Simulation summary

formula & space group & case & measured & method & remark & result \\
\hline
monoclinic AgCuAl2 & P2/m & - & - & DFT-PBE & - & D(E) averaged from about 0.2 eV below to about 0.2 eV above EF 0.330 states/eV per atom; mean carrier speed at the Fermi energy 8.903 10⁵ m/s; shear modulus (VRH average) 29.95 GPa; modulus of elasticity (Hill average) 81.64 GPa; ν (Hill average) 0.363; polycrystalline longitudinal sound velocity 4.782 km/s \\
body-centered tetragonal indium metal & - & at 0.5 GPa & In (I4/mmm) at ambient pressure: plasma energy = 10.9 eV (unrestricted Drude plus two-Lorentz fit) & WC & - & D(E) averaged from about 0.2 eV below to about 0.2 eV above EF 0.447 states/eV per atom; mean carrier speed at the Fermi energy 15.20 10⁵ m/s; direction-averaged ωp 10.67 eV; basal-plane Drude plasma energy ħω_p 10.82 eV; ħω_p,c 10.35 eV; directionally averaged resistivity–mean free path product 7.048 10⁻¹⁶ Ω m² \\
Ti2CGe MAX phase & P63/mmc & uniaxial strain ∥ [0001]: +1.5% & - & DFT (LDA) & doubtful & D(E) averaged from about 0.2 eV below to about 0.2 eV above EF 0.379 states/eV per atom \\
tetragonal AgAl3 & I4/mmm & - & - & DFT (r2SCAN) & - & D(E) averaged from about 0.2 eV below to about 0.2 eV above EF 0.317 states/eV per atom; mean carrier speed at the Fermi energy 13.94 10⁵ m/s \\
β-brass (CuZn) & Pm-3m & at 8 GPa & - & PBE+D3 & - & D(E) averaged from about 0.2 eV below to about 0.2 eV above EF 0.235 states/eV per atom; mean carrier speed at the Fermi energy 13.73 10⁵ m/s \\
Heusler TiCu2In & - & - & - & WC & - & D(E) averaged from about 0.2 eV below to about 0.2 eV above EF 0.480 states/eV per atom; mean carrier speed at the Fermi energy 4.458 10⁵ m/s \\
Mo (molybdenum) & - & shear strain of +1.5% between the [001] and [110] directions & Mo (Im-3m): product of resistivity and mean free path = 6.2 10⁻¹⁶ Ω m² (film, 295 K, by Fuchs' model, Fuchs-Sondheimer fit of resistivity against thickness); unstrained Mo (Im-3m): plasma energy = 5.78 eV (from infrared Drude fit, optical) & DFT (r2SCAN) & - & D(E) averaged from about 0.2 eV below to about 0.2 eV above EF 0.565 states/eV per atom; mean carrier speed at the Fermi energy 8.273 10⁵ m/s; direction-averaged ωp 8.658 eV; directionally averaged resistivity–mean free path product 6.252 10⁻¹⁶ Ω m²; shearing stress 1.593 GPa \\
gamma-TiCu & P4/nmm & under biaxial strain of +3% in the (001) plane & - & DFT-PBE & - & D(E) averaged from about 0.2 eV below to about 0.2 eV above EF 0.619 states/eV per atom; mean carrier speed at the Fermi energy 3.603 10⁵ m/s; E_strained − E_unstrained 11.36 meV atom⁻¹; average in-plane stress (tensile positive) 4.937 GPa \\